Calculated properties

DFT (PBEsol) gives a neutral interstitial hydrogen atom (H(i)) in CrSrLiF6 (P312, trigonal) (supercell of 27 atoms) (remark: doubtful: two programs disagree under PBEsol) a highest spin moment of any atom of 3.586 μ_B.

DFT (r2SCAN) predicts that phosphorus incorporated on the antimony sublattice (PSb) (site 3 of 3) in AlGa2AsSb2 (P2, monoclinic) (1-in-8 replacement) has a calculated widest DOS gap near the Fermi level EF of 0.766 eV and a calculated HOMO-LUMO energy gap ΔEHL of 0.766 eV.

hybrid DFT (HSE06) predicts that a neutral gold antisite on the copper site (AuCu) in GaCu2Au6 (C2/m, monoclinic) (supercell size: 36 atoms, reference: pure elements) (remark: doubtful: it includes the strain energy of another functional's geometry) has a formation enthalpy of 0.36 eV.

r²SCAN+D3(BJ) predicts that a neutral Te interstitial in V2Pt3Se5Te5 (P1) (30-atom cell) has a maximum atomic displacement in the host lattice of 1.596 angstrom.

WC predicts that a (110) slab of Bi2GaIn (~13 Å thick, indexed on the ordered crystal's axes, outermost Bi replaced by Sb) has a work function Φ of 4.19 eV.

HISS predicts that In5P2As3(100) (I-4m2, tetragonal) (thickness t = 8.5 Å) has a calculated bandgap of 1.89 eV. Measurements on In5P2As3 (alloy, F-43m) find a band gap of 0.79 eV (film, 77 K, photoluminescence).

PET-OMAD-S (machine-learned potential) predicts that lithium incorporated on the gold sublattice (LiAu) in CuAu I (1-in-16 replacement) has an energy of substitution of -0.45 eV.

WC gives a neutral Rh-on-La antisite in La2Rh3Co2B4 (Fmmm) (33-atom cell, from the pure elements) (remark: doubtful: it includes the strain energy of another functional's geometry) a formation enthalpy of 2.08 eV.

DFT (PBEsol) predicts that NbTlOF4(100) (C2, monoclinic) (thickness t = 13.9 Å) has a γ_surf of 0.10 J/m^2.

DFT (r2SCAN) gives a (10-10) slab of RuB (thickness ≈ 12 Å, Ga substituted for the outermost B) a N(E) within ~0.2 eV of EF of 0.439 states/eV per atom.

DFT (PBEsol) predicts that Co8NbTa3 (P3m1, trigonal) has an a of 4.700 angstrom and a unit-cell parameter c of 7.662 angstrom.

DFT (r2SCAN) predicts that Ni substituting for Pd (site 2 of 4) in LaY2Pd9 (P4/mmm) (1 in 18) has a N(E) within ~0.4 eV of EF of 0.353 states/eV per atom and a spin polarization near the Fermi level of -20.83 %.

DFT (PBEsol) gives a neutral germanium monovacancy (VGe) (8-fold site) in Zn4CaGe3 (P4/mmm, tetragonal) (supercell size: 32 atoms, reference: pure elements) (remark: doubtful) a formation enthalpy of 0.24 eV.

DFT (PBEsol) gives Bi3AsSe3(010) (P2_1/m, monoclinic) (thickness t = 4.2 Å) an E_vac − E_CBM of 4.33 eV.

r²SCAN+SOC gives Cu2Ir3(0001) (R-3m, rhombohedral) (thickness t = 10.7 Å) a work function Φ of 5.69 eV.

vdW-DF2 gives ScF3 (Pm-3m, cubic) a calculated widest DOS gap near the Fermi level EF of 5.937 eV and a calculated HOMO-LUMO energy gap ΔEHL of 5.937 eV.

MACE-MPA-0 (machine-learned potential) predicts that VMoSe4 (Pmma, orthorhombic) (remark: doubtful: it includes the strain energy of another functional's geometry) has a formation energy per atom of -0.65 eV/atom.

hybrid DFT (HSE06) gives AlPdGd(10-10) (P-62m, hexagonal) (thickness t = 6.2 Å) a work function Φ of 2.76 eV.

DFT (LDA) predicts that the (010) surface of Cd3S2Te (Fdd2) (6.4 Å film) has an ionization potential of 5.85 eV.

AM05 predicts that S substituting for Te in FrKAg2Te2 (P-3m1) (1 in 8) (remark: doubtful: it includes the strain energy of another functional's geometry) has an energy of substitution of 0.24 eV.

PET-OMat-S (machine-learned potential) gives lead incorporated on the gold sublattice (PbAu) in BiAuCa (Cmc2_1, orthorhombic) (1-in-8 replacement) an energy of substitution of 1.55 eV.

DFT (PBEsol) predicts that Pt2GeSi(100) (Pmma, orthorhombic) (thickness t = 4.9 Å) has a γ_surf of 0.80 J/m^2.

hybrid DFT (HSE06) predicts that Cr3TiTe8 (R-3m, rhombohedral) has a calculated bandgap of 0.00 eV.

PBEsol+U predicts that europium incorporated on the calcium sublattice (EuCa) in Zn3RuCa2 (R-3m, rhombohedral) (1-in-8 replacement) has a N(E) within ~0.4 eV of EF of 0.521 states/eV per atom, a spin polarization near the Fermi level of 1.79 %, a net magnetic moment of the simulation cell (spin only) of 7.228 μ_B and a highest spin moment of any atom of 6.729 μ_B.